When the (213) La4SnBi2 surface (I-42d, #122) is calculated with r2SCAN+rVV10, the surface energy σ is 0.98 J m-2.
When CuIn3Sb2Te2 (P-4m2, #115) is calculated with r2SCAN+rVV10, the lowest mode Grüneisen parameter among Γ-point phonons above 50 cm⁻¹ is 1.18, the mode Grüneisen parameter of the highest-frequency zone-center phonon is 1.18, the pressure slope dν/dP of the highest-wavenumber Raman band is 4.55 cm⁻¹ per GPa, the slope of wavenumber versus pressure for the highest mode at the Brillouin zone centre is 4.55 cm⁻¹ per GPa, the highest zone-centre vibrational wavenumber excluding the longitudinal-optical (LO) shift is 187 cm^-1 and the bulk modulus under hydrostatic pressure is 48 GPa.
When CaFe2O4-type strontium yttrium oxide is calculated with AMSET without the carriers' screening of phonons (r2SCAN's bands fitted to HSE06's, with spin-orbit coupling), the ratio of POP to total scattering rate for electrons in the pristine crystal at T = 900 K is 100 %, the best-to-worst-axis S²σ ratio at 900 K from AMSET, at the electron concentration that maximizes the best-axis S²σ is 4.4, the AMSET power factor at 900 K and optimal electron doping along the most favourable axis is 3.5 μW/(cm K²), the electrical conductivity at an electron concentration of 10¹⁹ cm⁻³ and 900 K (AMSET) is 4 S/cm and the electron mobility at n = 10¹⁹ cm⁻³ and 900 K (AMSET) is 3 cm² V⁻¹ s⁻¹.
We ran r2SCAN+rVV10 on the (0001) chromium diselenide surface (P-3m1, #164) and found that its surface energy σ is 0.27 J m-2.
We ran DFT (r2SCAN) on PbLu2Se4 (Pnma, #62) (remark: without LO-TO splitting) and found that its highest Γ-point phonon frequency is 213 cm^-1.
When MgPt7 (Fm-3m) is calculated with DFT (r2SCAN), the atomic volume is 15.2 Å^3/atom.
We ran r2SCAN, from the Fermi surface on Dy2Rh12As7 (P-3) and found that its mean plasma frequency is 2.21 eV.
We ran DFT (r2SCAN) on the (111) surface of inverse Heusler Fe2CoSi (F-43m) and found that its surface energy σ is 2.56 J m-2.
When LaMoO3 (Pnma, #62) (temperature: 300) is calculated with r2SCAN+U, the 4-phonon to total scattering rate ratio τ_4ph⁻¹/τ_tot⁻¹ for heat-carrying modes (phonon BTE, r2SCAN+U, 300 K) is 8.2 %, the thermal-conductivity-weighted median phonon mean free path Λ_50 at 300 K (Boltzmann transport, r2SCAN with Hubbard U) is 38.9 nm and the enhancement of lattice thermal conductivity by isotopic purification at 300 K (r2SCAN+U) is 0.9 %.
We ran HSEsol, of the electrons alone, at long wavelengths on ordered ZnTe0.5S0.5 (I-42d, #122) and found that its optical birefringence is 0.015 and its refractive index n is 2.549.
We ran DFT (r2SCAN) on the (103) Ba2Ag3InSn4 surface (P-4m2, #115) and found that its surface energy σ is 0.56 J m-2.
We ran DFT (r2SCAN) on VSb6O12 (R-3, #148) and found that its magnetization M is 0.00 μB/atom.
We ran r2SCANh on Ti3GeO8 (C222, #21) and found that its calculated band gap is 3.69 eV.
When LaYCu10 (Pmmm, #47) is calculated with r2SCAN, for the best-conducting or the mean polarisation (remark: above a zero of ε1 at 3.95 eV that is too damped to count), the lowest plasmon energy for the most conductive or the average polarisation is 9.62 eV.
We ran DFT (r2SCAN) on In3VO6 (Ia-3) and found that its modulus of rigidity (G) is 70 GPa and its elastic modulus (E) is 185 GPa.
We ran DFT (r2SCAN) on the (131) HoCd3Pb surface (Cmmm, #65) and found that its surface energy σ is 0.74 J m-2.
When La3Ni2Ge2 (Immm, #71) is calculated with DFT (PBEsol), the ρ is 7.08 g cm⁻³, the energy above the lowest-energy combination of other phases is 38 meV atom⁻¹ and the Fermi-level density of states is 0.93 per eV per atom.
When orthorhombic dysprosium aluminate is calculated with PBE0, the atomic volume is 10.1 Å^3/atom.
We ran r2SCANh on Hf2TiO6 (Pbcn, #60) and found that its E_f is -3.66 eV atom⁻¹.
When Nb3Se4 (P63/m, #176) is calculated with DFT (r2SCAN), the magnetization M is 0.00 μB/atom.
As measured, LuNi2B2C (I4/mmm) has a resistivity of 36 μΩ cm (single crystal, 300 K, dc transport). When lutetium nickel borocarbide (I4/mmm, #139) is calculated with the Boltzmann equation for a metal (on r2SCAN's electron-phonon coupling, with PBEsol's spin-orbit correction), the conduction-electron mean free path at 300 K calculated with r2SCAN plus any correction for spin-orbit interaction is 2.8 nm, the resistivity due to electron-phonon scattering at 300 K is 44.34 μΩ-cm, the r2SCAN square-wire resistivity ρ (w = 8 nm, T = 300 K, any SOC correction included) is 53.2 μΩ-cm, the τ_Drude (300 K, r2SCAN, SOC-corrected where applicable) is 4.9 fs, the r2SCAN electrical resistivity anisotropy ratio (max/min, including any SOC correction) is 1.09 and the ρ_ph(300 K) along the best-conducting direction (r2SCAN, SOC-corrected where applicable) is 43.12 μΩ-cm.
In experiments on Pt2Si (I4/mmm), the volume is 15.49 Å³/atom (diffraction). When Pt2Si (I4/mmm) is calculated with DFT (PBEsol), the atomic volume is 15.3 Å^3/atom.
We ran DFT (r2SCAN) on the (001) Zr2NiGe2 surface (C2/m, #12) (NM calculation) and found that its WF is 4.59 eV.
When Y2Hf2O5S2 (I4/mmm, #139) is calculated with DFT (r2SCAN), the atomic volume is 16.4 Å^3/atom.